Task: estimate the r²SCAN result for KLiHfF6 (space group P-31c).
Answer: volume 15.8 Å³/atom

Q: What does r²SCAN+rVV10 give for Cs2ThCl4F2 (space group C2/m)?
A: The volume is 29.7 Å³/atom.

Task: estimate the r²SCAN result for InGa2Sn (space group Cmcm).
Answer: volume 23.0 Å³/atom

Task: estimate the r²SCAN+rVV10 result for Y3ScTe4 (space group Cmmm).
Answer: volume 28.0 Å³/atom

Task: estimate the r²SCAN result for BaPtP2 (space group P2/m).
Answer: volume 23.4 Å³/atom

Task: estimate the r²SCAN result for SrCuIn (space group C2/m).
Answer: volume 26.0 Å³/atom

Q: What does r²SCAN give for BaIr2Al9 (space group P6/mmm)?
A: The volume is 19.4 Å³/atom.

Q: What does r²SCAN+U give for TlPuSn2Cl8 (space group P-1)?
A: The volume is 32.5 Å³/atom.

Task: estimate the r²SCAN+U+rVV10 result for ordered Rb0.5K0.5VCl4 (space group R-3).
Answer: volume 29.5 Å³/atom

Q: What does r²SCAN give for Ba2PtZn3 (space group Fmmm)?
A: The volume is 27.0 Å³/atom.

Task: estimate the r²SCAN+rVV10 result for Sn2As2Te5 (space group P-3m1).
Answer: volume 29.4 Å³/atom

Task: estimate the r²SCAN result for Sc2RuSnC (space group P4/mmm).
Answer: volume 16.6 Å³/atom

Q: What does r²SCAN give for Zr2CrSi2 (space group C2/m)?
A: The volume is 17.1 Å³/atom.

Q: What does r²SCAN give for LaMg2Rh (space group Cmcm)?
A: The volume is 23.1 Å³/atom.

Task: estimate the r²SCAN result for LaNiZn11 (space group C2/m).
Answer: volume 15.3 Å³/atom

Task: estimate the r²SCAN+U result for Sr3CrSbO7 (space group I4mm).
Answer: volume 13.4 Å³/atom

Q: What does r²SCAN give for Sc5MnCo6 (space group Immm)?
A: The volume is 14.7 Å³/atom.

Q: What does r²SCAN give for Sr2Pd6GaSn (space group C2/m)?
A: The volume is 21.8 Å³/atom.

Task: estimate the r²SCAN result for CsCaCuH4 (space group P21/m).
Answer: volume 16.4 Å³/atom

Q: What does r²SCAN give for NbWMn4 (space group F-43m)?
A: The volume is 14.1 Å³/atom.

Task: estimate the r²SCAN result for Pd6ZnIn5 (space group Immm).
Answer: volume 16.9 Å³/atom

Q: What does r²SCAN give for LaPdAu2 (space group Cmcm)?
A: The volume is 21.3 Å³/atom.

Q: What does r²SCAN give for Rh6Sn5B2 (space group P-62m)?
A: The volume is 16.2 Å³/atom.
When it is measured, the volume is 15.92 Å³/atom (diffraction).

Q: What does r²SCAN give for GdYAg2O4 (space group P-3m1)?
A: The volume is 16.9 Å³/atom.